First-principles data

[PBE+U] Cs4MnGe2O7 [P-1, #2]: maximum spin magnetic moment on a single atom = 4.570 μ_B
[RPBE] vanadium disulfide, 2D sheet: maximum spin magnetic moment on a single atom = 0.879 μ_B
[DFT-PBEsol] MgCoO2 [Cm, #8] (remark: not the ground state): maximum spin magnetic moment on a single atom = 2.561 μ_B
[PBE+U] GdCu5Sn [Pnma, #62]: maximum spin magnetic moment on a single atom = 6.920 μ_B
[DFT-r2SCAN] CaMn4O9 [P4/n, #85]: maximum spin magnetic moment on a single atom = 2.900 μ_B
[DFT-r2SCAN] V6PbO15 [Cm]: maximum spin magnetic moment on a single atom = 0.860 μ_B
[PBE+U] CoCO3 [R-3c], +3% uniaxial strain along [0001], other dimensions held: maximum spin magnetic moment on a single atom = 2.772 μ_B
[PBEsol+U] NaCrO2 [C2/m]: maximum spin magnetic moment on a single atom = 2.661 μ_B
[DFT (LDA)] silver chromite [C2/m, #12], -1.5% (010) biaxial strain: maximum spin magnetic moment on a single atom = 2.808 μ_B
[PBEsol+U] ilmenite-type MnNiO3, +0.8% (0001) biaxial strain: maximum spin magnetic moment on a single atom = 2.941 μ_B [observed: unstrained MnNiO3 (R-3): ordered moment = 2.2 μB (for Mn, neutron diffraction)]
[RPBE] FeNiO2 [C2/m, #12], +0.5% uniaxial strain parallel to [010]: maximum spin magnetic moment on a single atom = 3.455 μ_B, energy relative to the unstrained structure = 0.185 meV atom⁻¹, σ_uniaxial (tensile > 0) = 0.439 GPa
[DFT-HSE06] Ni3SO6 [R3, #146], FM spin arrangement: maximum spin magnetic moment on a single atom = 1.710 μ_B
[DFT-PBE] Cs2MnFeS4 [Imm2, #44], -3% (001) biaxial strain, out-of-plane dimension fixed (remark: not the ground state): maximum spin magnetic moment on a single atom = 2.220 μ_B, energy relative to the unstrained structure = 6.863 meV atom⁻¹, mean in-plane stress σ∥ (positive = tensile) = -1.240 GPa
[DFT-PBE] KCr4Sb12 [Im-3]: maximum spin magnetic moment on a single atom = 2.740 μ_B
[DFT-r2SCAN] NiCO3 [R-3c], +0.5% biaxial strain in the (0001) plane: maximum spin magnetic moment on a single atom = 1.684 μ_B, energy relative to the unstrained structure = 0.379 meV atom⁻¹, mean in-plane stress σ∥ (positive = tensile) = 1.656 GPa [observed: NiCO3 (R-3c): ordered moment = 1.9 μB (for Ni, at 4.5 K, by neutron diffraction, on a powder)]
[LAK] KEuHfNbO6 [F-43m]: maximum spin magnetic moment on a single atom = 6.460 μ_B
[DFT-r2SCAN] Sr3TlMnO6 [C2/c, #15]: maximum spin magnetic moment on a single atom = 3.700 μ_B
[DFT-PBEsol] rhombohedral BiFeO3 [R3c], -0.75% biaxial strain in the (0001) plane: maximum spin magnetic moment on a single atom = 3.598 μ_B, energy relative to the unstrained structure = 1.506 meV atom⁻¹, mean in-plane stress σ∥ (positive = tensile) = -2.398 GPa [observed: unstrained BiFeO3 (rhombohedrally distorted perovskite, R3c): ordered moment = 4.11 μB (single crystal, for Fe)]
[MS2] praseodymium(III) oxide [P-3m1, #164], uniaxial [0001] strain of +1%, laterally clamped: maximum spin magnetic moment on a single atom = 1.887 μ_B
[mBJ] ScBi2FeO6 [R3, #146], +3% (0001) biaxial strain, out-of-plane dimension fixed: maximum spin magnetic moment on a single atom = 4.114 μ_B
[PBE+U] Sr2Co2O5 [Cc, #9]: maximum spin magnetic moment on a single atom = 2.920 μ_B [observed: SrCoO2.5 (Ima2): ordered moment = 3.12 μB (for Co, give or take 0.13, the larger of two, on the octahedral site, at 10 K, by neutron diffraction, on a powder)]
[DFT-PBEsol] NaFeSn2O6 [C2/c, #15], +1.6% (001) biaxial strain (remark: not the ground state): maximum spin magnetic moment on a single atom = 3.979 μ_B, energy relative to the unstrained structure = 1.724 meV atom⁻¹, mean in-plane stress σ∥ (positive = tensile) = 1.409 GPa
[DFT-PBEsol] MgFeF4 [Cmmm, #65]: maximum spin magnetic moment on a single atom = 3.666 μ_B
[DFT-HSE06] KLaCrO3 [C2, #5], +0.8% (001) biaxial strain: maximum spin magnetic moment on a single atom = 2.756 μ_B
[DFT (LDA)] WVSeTe3 [P3m1, #156], lattice fixed to that of WMoSeTe3: maximum spin magnetic moment on a single atom = 0.656 μ_B
[DFT-PBEsol] ZrCrN2 [P-3m1, #164], lattice fixed to that of ZrMoN2 (remark: doubtful): maximum spin magnetic moment on a single atom = 1.687 μ_B
[HSEsol] CrHf4NbN6 [P-3m1, #164]: maximum spin magnetic moment on a single atom = 2.425 μ_B
[DFT-PBEsol] BaMnSb2 [I4/mmm]: maximum spin magnetic moment on a single atom = 3.621 μ_B [observed: ordered moment = 3.95 μB (for Mn, at 4 K, by neutron diffraction, on a single crystal)]
[PBE+U] Cs2NaFeF6 [Fm-3m]: maximum spin magnetic moment on a single atom = 4.368 μ_B
[DFT-HSE06] GeMnO3 [R-3, #148], lattice fixed to that of GeTiO3: maximum spin magnetic moment on a single atom = 3.047 μ_B [observed: unstrained GeMnO3 (orthopyroxene (enstatite type), Pbca): ordered moment = 4.37 μB (for Mn, 1.1 K, first Mn sublattice, neutron diffraction)]
[PBE+U] Na2ZnV3O8 [R-3m, #166]: maximum spin magnetic moment on a single atom = 1.040 μ_B
[HSEsol] Na3GdBr6 [R3, #146], -0.75% uniaxial strain parallel to [0001]: maximum spin magnetic moment on a single atom = 6.870 μ_B